Compound & Symmetry & System & Method & Result & measured \\
\hline
MoHfO$_4$ & C2/m, No. 12 & - & r2SCAN meta-GGA & mass density 8.18 g/cm^3; signed distance to the hull of all other phases (positive above) 121 meV per atom; cohesive energy E$_c$ 6.73 eV per atom & - \\
tetragonal BiLaOS$_2$ & - & - & r2SCAN+rVV10 & ΔE$_f$ -1.98 eV per atom & - \\
In$_8$Ba$_8$O$_{19}$ & Cm, No. 8 & - & HSE06 with spin-orbit coupling where it matters, over all directions & m$_e$* 0.53 m0 & - \\
Pb$_4$(CO$_3$)I$_6$·H$_2$O & P2$_1$/m, No. 11 & - & r2SCAN+rVV10 & ΔE$_f$ -1.00 eV per atom & - \\
olivine-type GdNaGeO$_4$ & - & - & an estimate of Ce³⁺'s light (r2SCAN+U ΔSCF and a learned potential's force constants, scaled to measurement) & est. Ce(III) 5d-to-4f transition energy in emission 2.79 eV & - \\
A15 BiNb$_3$ & - & - & RPBE & DFT (RPBE) adsorption energy for H* -0.77 eV & - \\
Al2Ti5N3 & R-3m & (01-18) surface & r2SCAN meta-GGA & surface formation energy 2.06 J/m^2 & - \\
V$_3$GaO$_9$ & C2/c, No. 15 & - & r2SCAN meta-GGA & mass density 3.12 g/cm^3; signed distance to the hull of all other phases (positive above) 5 meV per atom; cohesive energy E$_c$ 5.67 eV per atom & - \\
Al$_3$Se$_2$S$_2$ & C2/m, No. 12 & - & r2SCAN+rVV10 & average volume per atom 18.8 A^3/atom & - \\
(1 0 0)-oriented CuGeSiP$_3$ surface & Cm, No. 8 & - & r2SCAN meta-GGA & surface formation energy 0.99 J/m^2 & - \\
GaNi$_2$Sc & P6$_3$/mmc, No. 194 & - & r2SCAN meta-GGA & magnetic moment per atom 0.00 μB per atom & - \\
YB4 & P4/mbm & - & r2SCAN meta-GGA & average volume per atom 10.1 A^3/atom & volume 10.16 Å³/atom (diffraction) \\
B2 ZnAu & - & compare: structure & DFT-LDA & volume in the local-density approximation 14.83 A^3/atom; LDA-calculated formation enthalpy ΔH$_f$ at 0 K -0.227 eV per atom & volume 16.23 Å³/atom (diffraction), formation enthalpy -46.1 kJ/mol (298 K) \\
layered monoclinic GeS$_2$ & - & P on the S site & r2SCAN+rVV10, against HSE06's band edges & distance of the deepest charge transition level from the closer band edge 1.41 eV; acceptor CTL w.r.t. VBM 2.06 eV; classical carrier capture barrier ΔE$_b$ 0.89 eV; peak position of the acceptor luminescence band 1.08 eV & - \\
Sn$_3$Sc$_5$ & P6$_3$/mcm, No. 193 & elements: metals & r2SCAN meta-GGA & ΔE for the lowest-energy site swap of two unlike atoms 3.71 eV & - \\
(11-21)-oriented OsScGe surface & P-62m, No. 189 & - & r2SCAN meta-GGA & surface formation energy 1.90 J/m^2 & - \\
(1 1 1)-oriented Ru$_2$SrB$_2$ surface & Fddd, No. 70 & - & r2SCAN meta-GGA & surface formation energy 1.33 J/m^2 & - \\
TaZr$_2$C$_2$ & Fddd, No. 70 & - & r2SCAN meta-GGA & magnetic moment per atom 0.00 μB per atom & - \\
SbTe$_2$Se$_6$ & C2/m, No. 12 & - & r2SCAN+rVV10 & Wulff shape elongation 1.09; Wulff shape flatness 1.87; largest {hkl} Wulff area fraction 44 %; mean specific surface energy of the Wulff polyhedron 0.27 J/m^2; formation energy ΔE$_f$ for a 5 nm crystallite 0.012 eV per atom; equilibrium crystal shape (ECS) sphericity Ψ 0.82 & - \\
SrCu2S2 & I41/amd & - & r2SCAN meta-GGA & rigidity modulus 17 GPa; elastic modulus (E) 46 GPa & - \\
(3 3 -1)-oriented GaNi$_2$S$_3$ surface & Cc, No. 9 & - & r2SCAN meta-GGA & surface formation energy 0.57 J/m^2 & - \\
Mo$_7$TeF$_{48}$ & Immm, No. 71 & - & HSE06+D3 & ΔE$_f$ -2.40 eV per atom & - \\
(10-14)-oriented Ac$_2$TeSe surface & R-3m, No. 166 & - & r2SCAN+rVV10 & work function 2.33 eV & - \\
TiSn3O8 & Immm & - & HSE06 hybrid DFT & calculated VBM–CBM gap 3.57 eV & - \\